compound & symmetry & case & functional & result & experiment \\
\hline
ordered InSe$_{0.5}$S$_{0.5}$ & P$\bar{6}$m2, No. 187 & -0.8% biaxial strain in the (0001) plane & PBE+D3(BJ) & lattice parameter a 3.913 Å; c-axis lattice parameter 16.50 Å; ρ 5.170 g/cm^3; average distance from each atom to its closest neighbor 2.585 Å; shortest In–X distance (X in the first shell) 2.540 Å; maximum distance from In to its first-shell neighbors 2.789 Å & - \\
ordered CoSe$_{0.5}$S$_{0.5}$ & P$\bar{6}$m2, No. 187 & - & PET-OMat-S (machine-learned potential) & single-crystal elastic constant C44 20.88 GPa; polycrystalline Poisson's ratio ν (Hill average) 0.360; longitudinal wave speed c$_L$ in a polycrystal 4.731 km/s; polycrystalline transverse sound velocity 2.215 km/s; Debye temperature from elastic constants 310.3 K & - \\
ZrSi & Fm-3m & - & PET-OMat-S (machine-learned potential) & volume 19.7 A^3/atom & ZrSi (Cmcm): volume = 17.49 Å³/atom (diffraction) \\
TaTiVC$_3$ & I4mm, No. 107 & - & PBE & electronic DOS in a window of about ±0.2 eV centered on the Fermi energy 0.436 states/eV per atom & - \\
In$_2$ZnSe$_4$ & Fd$\bar{3}$m, No. 227 & - & PBEsol & E$_{form}$ -0.53 eV/atom & - \\
ordered Al$_{0.25}$Ga$_{0.75}$N & P3m1, No. 156 & -2.25% uniaxial strain along [11-20], other dimensions held & PBEsol & harmonic mean of the directional hole effective masses 0.528 m_0; E(ε) − E(0) 6.438 meV per atom; applied uniaxial stress (σ > 0 for tension) -8.339 GPa & - \\
Zr$_2$CB & P4/mmm, No. 123 & - & r2SCAN & single-crystal elastic constant C13 90.94 GPa; single-crystal elastic constant C33 400.0 GPa; single-crystal elastic constant C44 109.5 GPa; polycrystalline Poisson's ratio ν (Hill average) 0.235; longitudinal wave speed c$_L$ in a polycrystal 7.636 km/s; polycrystalline transverse sound velocity 4.493 km/s & - \\
HfAl$_2$CaO$_6$ & P4/mmm, No. 123 & - & PBEsol & CBM effective mass 0.55 m_0 & - \\
zinc blende GaP & - & - & LDA & calculated band gap 1.39 eV & band gap = 2.24 eV (sphalerite, 298 K) \\
Fe$_3$GaO$_6$ & R3, No. 146 & - & PBEsol & maximum site-projected spin moment 3.688 μB & - \\
B$_4$As$_3$Sb & Cm, No. 8 & -3% biaxial strain in the (001) plane & PBEsol & volume 14.0 A^3/atom & - \\
ordered Hf$_{0.2}$Ti$_{0.8}$N & Immm, No. 71 & +3.6% shear strain between [010] and [001] & PBEsol & calculated band gap 0.00 eV & - \\
beta-MoGe2 & I4/mmm & - & PW91 & electronic DOS in a window of about ±0.2 eV centered on the Fermi energy 0.227 states/eV per atom; average band velocity magnitude at E$_F$ 3.877 10⁵ m/s & - \\
Ta3BiN4O4 & Cm & - & LDA+U & volume 13.9 A^3/atom & - \\
ordered SnS$_{1.25}$Se$_{0.75}$ & P3m1, No. 156 & - & MACE-MPA-0+D3(BJ) (machine-learned potential) & volume 23.7 A^3/atom & - \\
Ge2SSe & P21/m & - & rev-vdW-DF2 & volume 22.3 A^3/atom & - \\